ScAlBN$_3$ (P3m1); PBE; CBM effective mass: 0.85 m₀
ordered WSe$_{1.75}$Te$_{0.25}$ (P3m1), +1% biaxial strain in the (0001) plane; PBE+D3(BJ); relative change in the (0001) interplanar spacing: -0.384 %
HfSiC$_2$ (P6$_3$mc); GLLB-SC; hole eff. mass (directional harmonic avg.): 0.641 m₀
Sb (I4$_1$/amd); PBEsol; volume: 28.2 Å³/atom [lab value: Sb (R-3m): volume = 30.20 Å³/atom (diffraction)]
WTiGe$_2$ (Pmm2), -1.5% uniaxial strain along [001]; r2SCAN; volume: 15.6 Å³/atom
TaVSe5 (I4mm), at 8 GPa; SevenNet-0 (machine-learned potential); volume: 22.8 Å³/atom
ordered In$_{0.75}$Ga$_{0.25}$N (P$\bar{4}$3m); LAK; volume: 15.0 Å³/atom
Bi$_2$Te$_3$ (R$\bar{3}$m); SevenNet-l3i5+D3(BJ) (machine-learned potential); isotropic shear modulus μ (Hill approximation): 16.18 GPa; Hill Young's modulus E$_H$: 42.23 GPa; elastic modulus C$_{11}$: 61.03 GPa; elastic modulus C$_{12}$: 22.36 GPa; elastic modulus C$_{13}$: 28.43 GPa; elastic modulus C$_{33}$: 45.16 GPa [lab value: shear modulus = 18 GPa (polycrystal, 300 K, resonant ultrasound), Young's modulus = 47 GPa (polycrystal, 300 K, resonant ultrasound), C11 = 68.47 GPa (single crystal, 300 K, sound velocity), C12 = 21.77 GPa (single crystal, 300 K), C13 = 27 GPa (280 K, ultrasound), C33 = 47.68 GPa (single crystal, 300 K)]
ZrTa3Si4 (Pmmm); r2SCAN; crystallographic density D$_x$: 9.541 g/cm³; mean nearest-neighbor separation: 2.621 Å; lattice parameter a: 3.597 Å; b lattice parameter: 3.794 Å; cell parameter along the c axis: 9.520 Å; mean Zr-site bond distance (CN = 12): 2.875 Å
Sc2O3 (P-3m1); PBEsol; hole eff. mass (directional harmonic avg.): 0.789 m₀
TiSn$_3$S$_5$Se$_3$ (P3m1), -2.4% uniaxial strain along [1-100]; PET-OMAD-S+D3(BJ) (machine-learned potential); elastic strain energy: 4.268 meV per atom; axial stress under uniaxial loading (tensile positive): -2.712 GPa
FeSe, isolated sheet, +1.5% biaxial strain in its plane; MACE-MPA-0 (machine-learned potential); lowest zone-center optical phonon frequency (negative if imaginary): 103.3 cm^-1
TaN (P$\bar{6}$m2), on the lattice of WN; LDA; DOS near E$_F$ (about ±0.2 eV): 0.035 states/eV per atom
PbZrO$_3$ (Pm$\bar{3}$m), at 5 GPa; LDA; calculated lowest direct bandgap: 2.360 eV
Sr$_3$HfZr$_2$O$_9$ (P4/mmm), -1% uniaxial strain along [001]; revTPSS; elastic strain energy: 1.636 meV per atom; axial stress under uniaxial loading (tensile positive): -3.354 GPa
Ba$_4$FeNiO$_8$ (Pc); CHGNet 0.3.0 (machine-learned potential); isotropic shear modulus μ (Hill approximation): 15.69 GPa; Hill Young's modulus E$_H$: 42.17 GPa; Poisson's ratio (Voigt–Reuss–Hill average): 0.344; v$_L$ (polycrystal): 3.522 km/s; transverse acoustic velocity v$_T$ in polycrystalline form: 1.717 km/s; θ$_D$^el: 220.6 K
CaVAsO$_6$ (Cm), +1% biaxial strain in the (001) plane; PET-OMAD-S (machine-learned potential); volume: 14.7 Å³/atom
ReFePdNi5 (P4/mmm); PBEsol; crystallographic density D$_x$: 11.46 g/cm³; mean nearest-neighbor separation: 2.509 Å; lattice parameter a: 3.604 Å; cell parameter along the c axis: 7.161 Å; mean Re-site bond distance (CN = 12): 2.513 Å
N$_2$OBr (R$\bar{3}$m); LDA; DOS near E$_F$ (about ±0.2 eV): 0.537 states/eV per atom
TaNb$_2$Mo$_3$Co$_7$ (R3m); SevenNet-l3i5 (machine-learned potential); E$_{form}$: -0.19 eV atom⁻¹
alpha-AlPO$_4$, +2% biaxial strain in the (0001) plane, other dimensions held; LDA (remark: doubtful); hole eff. mass (directional harmonic avg.): 3.781 m₀
CdTe, +3% biaxial strain in the (111) plane, other dimensions held; GW (G0W0 from PBE); calculated VBM–CBM gap: 1.10 eV [lab value: unstrained CdTe (β, F-43m): band gap = 1.44 eV (300 K)]
MoSSe (P$\bar{6}$m2), -2.25% biaxial strain in the (0001) plane; LDA (remark: doubtful); hole eff. mass (directional harmonic avg.): 0.990 m₀
In$_3$PAs$_2$ (Imm2); PBEsol; bulk modulus: 59 GPa
LuAuSn (F-43m); MACE-MPA-0 (machine-learned potential); volume: 24.4 Å³/atom [lab value: volume = 23.58 Å³/atom (diffraction)]
elpasolite AgCl6Cs2In, +1.5% (001) biaxial strain; PBE (remark: doubtful); hole eff. mass (directional harmonic avg.): 0.827 m₀
ZrMoN$_2$ (P$\bar{3}$m1), +1% uniaxial strain along [0001]; PBEsol; lattice parameter a: 2.929 Å; cell parameter along the c axis: 5.869 Å; crystallographic density D$_x$: 8.193 g/cm³; mean nearest-neighbor separation: 2.211 Å; shortest Zr–X distance (X in the first shell): 2.298 Å; longest Zr bond length in the first coordination shell: 2.298 Å
HfZr$_4$C$_2$N$_3$ (Cm), -1.6% biaxial strain in the (001) plane; PBE; lattice parameter a: 10.69 Å; b lattice parameter: 3.224 Å; cell parameter along the c axis: 8.064 Å; crystallographic density D$_x$: 8.336 g/cm³; mean nearest-neighbor separation: 2.276 Å; shortest C–X distance (X in the first shell): 2.257 Å
Ti$_3$CN$_2$ (Fmmm); GFN1-xTB (tight binding); energy relative to the ordered Cmmm structure: -0.185 meV per atom
tetragonal BaTiO$_3$ (P4mm), +1% biaxial strain in the (001) plane, other dimensions held; PBEsol; lowest zone-center optical phonon frequency (negative if imaginary): -183.3 cm^-1; orientationally averaged electronic relative permittivity ε$_r$,∞: 6.196; static refractive index n(0) averaged over directions: 2.489; optical anisotropy Δn (n$_e$ − n$_o$): -0.161 [lab value: unstrained BaTiO3 (P4mm): electronic permittivity = 5.8 (square of refractive index), refractive index = 2.4 (average index), size of the birefringence = 0.07 (single crystal)]
In2SeS (P-6m2); PET-MAD-S 1.6+D3(BJ) (machine-learned potential); isotropic shear modulus μ (Hill approximation): 16.02 GPa; Hill Young's modulus E$_H$: 40.95 GPa; elastic modulus C$_{11}$: 73.90 GPa; elastic modulus C$_{12}$: 27.30 GPa; elastic modulus C$_{13}$: 13.45 GPa; elastic modulus C$_{33}$: 39.28 GPa
In4PAs3 (Cmm2), +3.6% biaxial strain in the (100) plane, other dimensions held; PBE (remark: without LO-TO splitting); ω$_{max}$(Γ): 263 cm^-1